amorphous-phase Ga2O3, Ga atom (neighbours O at 1.87, 1.89 and 1.90 Å; H at 1.53 Å; nearest metal Ga at 3.04 Å; 1.53 Å from the defect) at interstitial H (charge -1; as H on metal; nearest metals Ga at 1.5 Å, Ga at 3.0 Å, Ga at 3.1 Å, Ga at 3.1 Å and Ga at 3.2 Å) / LAK ΔSCF on r²SCAN geometries (remark: not checked against measurements; a learned potential made the glass; usually not the lowest form at this charge; without the cell's charged background, about 0.2 eV higher per unit of positive charge) / Ga 2p binding energy relative to the average for gallium in the defect-free film -0.44 eV
bare W(110), Xe atom (bonded to W of the surface) of reacted XeF2 (split into Xe (on W) and 2 × F (on W)), coverage 0.88 per nm² / r²SCAN ΔSCF on r²SCAN+rVV10 geometries (remark: not checked against measurements; other products may be lower) / Xe 3d5/2 CLS relative to Xe coordinated to 2 F in an isolated XeF2 molecule, with the pre-adsorption surface work function added -4.51 eV / Xe 3d5/2 binding-energy shift excluding final-state relaxation, with the pre-adsorption surface work function added (reference: Xe bonded to 2 F in gas-phase XeF2) -2.31 eV / core-hole screening part of ΔEB(Xe 3d5/2) relative to Xe coordinated by 2 F in XeF2(g), with the adsorbate-free work function Φ added -2.20 eV
Ga in place of one Al atom 4.0 Å below the Al-terminated Al3Ti(110) surface / rev-vdW-DF2 (remark: this method missed its lab check on pure metals) / E_subst for Ga replacing Al, with μ(Ga) = E(GaH3, gas) − (3/2)E(H2, gas) and μ(Al) = E(solid Al) per atom -1.55 eV
clean Cu(111), reaction RuO4 → RuO3* + O* at a full inhibitor layer of pivalic acid (bound by tBuCOOH → C5H9O2* + ½ H2; 3.4 per nm²), at a gas pressure of 10 Pa, in a 1.48 nm² simulation cell / transition-state theory on rev-vdW-DF2//r²SCAN+rVV10 (remark: not checked against measurements; from a constrained structure, not a true saddle; the inhibitors move aside, over an unknown barrier; the product can fall back, so it assumes a further step that takes 1 s; with estimated vibrations) / log10 of the net rate per site in s⁻¹ at 150 °C, ignoring competing reactions -6.2 / log10 of the net rate per site in s⁻¹ at 250 °C, ignoring competing reactions -4.9 / log10 of the net rate per site in s⁻¹ at 350 °C, ignoring competing reactions -4.0
amorphous In-Zn oxide (In:Zn = 1:5), O atom (bonded to 1 In and 3 Zn; 2.87 Å from the defect) at an O vacancy (charge 0; the missing O was bonded to 1 In and 3 Zn; nearest metals Zn at 1.6 Å, Zn at 1.7 Å, In at 2.2 Å, Zn at 2.6 Å and Zn at 3.1 Å) / r²SCAN (remark: not checked against measurements; a learned potential made the glass; with the core hole its sign may differ) / O 1s BE shift (initial state only) vs. mean O BE of the defect-free film -0.17 eV / initial-state contribution to the O 1s binding energy shift, referenced to the same atom with no defect present -0.06 eV
zinc blende AlN with Mg on 4.17% of the cation sites and Ti on 4.17% of the cation sites, stress-free, one quasi-random Al44Mg2Ti2N48 cell / r²SCAN (remark: not checked against measurements) / ΔE relative to wurtzite 62.2 meV per formula unit
an isolated pair of neutral Cu and Zr atoms, lowest electronic state found, relative to the separate atoms / scalar-relativistic LDA (remark: not checked against measurements) / E_int at R = 2 Å -1.967 eV / E_int at R = 2.2 Å -2.741 eV
amorphous-phase InGaZnO4, O atom (bonded to 3 Ga; 3.66 Å from the defect) at an O vacancy holding two H (charge +2; as one H on metal and a hydroxyl; the missing O was bonded to 2 In and 1 Ga; nearest metals Ga at 1.8 Å, In at 2.1 Å, In at 3.0 Å, Ga at 3.7 Å and Ga at 3.7 Å) / r²SCAN (remark: such values missed their lab check; a learned potential made the glass) / ¹⁷O C_Q 4.87 MHz / EFG asymmetry parameter η 0.40
amorphous In-Ga oxide (In:Ga = 1:2), O atom (bonded to 1 In and 2 Ga at 1.83 to 2.19 Å), defect-free, quenched sample 2 / r²SCAN (remark: such values missed their lab check; a learned potential made the glass) / ¹⁷O C_Q -4.93 MHz / EFG asymmetry parameter η 0.79
TiTaN2 in I4_1/amd, #141, ruthenium at the tantalum position, ordered phase of the alloy / PBEsol on r²SCAN geometries (remark: not checked against measurements) / E_sol(Ru), μ_Ru = E_bulk(Ru), μ_Ta = E_bulk(Ta) 3.80 eV
clean C54-TiSi2(001), C atom (bonded to O and W, and to Ti of the surface) of intact adsorbed W(CO)6, surface concentration Γ = 0.64 nm⁻² / PBEsol ΔSCF on r²SCAN+rVV10 geometries (remark: its lab check passed, but had no case like this; the thin slab distorts; the surface is metastable, as it has a lower form; at best metastable, as a reacted form is lower) / Fermi-referenced C 1s XPS binding energy calibrated to a single measured peak 285.64 eV
amorphous HfO2 surface with OH at an areal density of 6.7 nm⁻², Cl atom (bonded to Hf of the surface) of reacted HCl (split into Cl (on Hf) and H (on O)), surface concentration Γ = 0.84 nm⁻² / PBEsol ΔSCF on r²SCAN+rVV10 geometries (remark: its lab check passed, but had no case like this; one small patch, and a learned potential made the glass; other products may be lower) / Cl 2p3/2 XPS binding energy referred to the vacuum level of the surface before adsorption and calibrated to a single measured peak 203.01 eV
Cu occupying the Al sublattice at the Σ9 (221)[1-10] symmetric tilt boundary of CsCl-structured NiAl, 1.35 solutes per nm² of boundary / PBEsol + Landauer transport (remark: the same calculation in r2SCAN missed its lab check on pure metals' clean boundaries; a lower structure may exist; may not be converged) / solute-induced increase in specific grain boundary resistance 0 fΩ m² / ASR (area-specific resistance) 1.06 fΩ m² / average reflection probability R 53.1 % / Landauer G/A 0.4993 ×10¹⁵ S/m²
MgO in Fm-3m, #225, interstitial chlorine, chemical potentials referenced to the elemental phases / rev-vdW-DF2 with HSE06 band edges (remark: a lower state may be missing; the guest may have taken a host atom's site; not checked against measurements) / defect formation enthalpy with the Fermi energy at midgap 6.88 eV / ground-state defect charge for EF − EV = Eg/2 1 e
reaction Ru(chd)(CO)2* → Ru(CO)2* + chd* on Ru(10-11), chd: 1,3-cyclohexadiene / harmonic transition-state theory on optB88-vdW//rev-vdW-DF2 (remark: the same calculation in rev-vdW-DF2 missed its lab check on barriers; only an estimate, as no saddle converged) / lg(k_fwd/s⁻¹) at 200 °C 7.2 / lg(k_fwd/s⁻¹) at 300 °C 8.4 / lg(k_fwd/s⁻¹) at 400 °C 9.2 / 300 °C reverse rate constant per site at unit coverages, log10(k/s⁻¹) 4.8
tetragonal (P42/nmc) Hf0.5Zr0.5O2 with N on 1.56% of the anion sites and F on 1.56% of the anion sites, fully relaxed Hf16Zr16O62NF supercell, one special quasi-random structure / HSE (remark: not checked against measurements; the tetragonal cell is distorted, and is tetragonal only on average) / tr(ε∞)/3 4.53
H interstitial in amorphous In-Ga-Zn-O (In:Ga:Zn = 2:2:1), defect charge -1, Ga–H bond of 1.54 Å, H to nearest O 2.35 Å / r²SCAN (remark: a learned potential made the glass; this method's wavenumbers just missed their lab check) / frequency of the highest harmonic H mode 2042 cm^-1 / net charge on H by Bader partitioning -0.40 e
clean Ir(111), O atom (bonded to C; O-C 1.14 Å; one of 3 alike) of intact adsorbed Mo(CO)6, surface concentration Γ = 0.98 nm⁻² / r²SCAN on r²SCAN+rVV10 geometries (remark: at best metastable, as a reacted form is lower) / initial-state Bader charge of O (no core hole) -1.11 e / spread of initial-state O 1s binding-energy shifts over like sites (maximum minus minimum) 0.11 eV
gas-phase dissociative electron attachment e⁻ + Ir(EtCp)(C2H4)2 → Ir(C2H4)2⁻ + EtCp / ωB97M-V//ωB97X-D3(BJ) (remark: not checked against measurements) / Eth (thermochemical, 0 K) 3.11 eV
amorphous indium gallium oxide with an atomic In:Ga ratio of 1:1, O atom (bonded to 3 Ga; 3.35 Å from the defect) at interstitial H (charge +1; as a hydroxyl; nearest metals Ga at 2.3 Å, Ga at 2.3 Å, Ga at 2.5 Å, Ga at 2.9 Å and In at 3.2 Å) / r²SCAN (remark: such values missed their lab check; a learned potential made the glass) / ¹⁷O C_Q 5.54 MHz / EFG asymmetry parameter η 0.80
Br2 adsorbed on a bare CoSi2(111) slab with a Si-Co-Si surface trilayer, coverage 0.91 per nm², reacted: split into 2 × Br (on Co and Si), 1 Br-Br bond opened / vdW-DF2 / shortest Br_ads–Si_surf bond distance 2.44 Å
slab model of the monoclinic ZrO2 (110) surface (P21/c, free-standing, 8 cation layers), +3% in-plane biaxial strain, unpassivated / r²SCAN+rVV10 (remark: the same calculation in HSE06 missed its lab check; the k-mesh can miss a band edge) / depth of the bulk valence band maximum below the average of the two surface vacuum levels 6.09 eV
Y6Pt13Ga4 in Im-3m, #229 / r²SCAN / a-axis lattice constant 9.497 Å [observed: a = 9.447 Å (293 K, diffraction)]
the gas-phase dissociative electron attachment e⁻ + MoH3 → MoH2⁻ + H / r²SCAN-D4//ωB97X-D3(BJ) (remark: not checked against measurements) / Eth (thermochemical, 0 K) 1.47 eV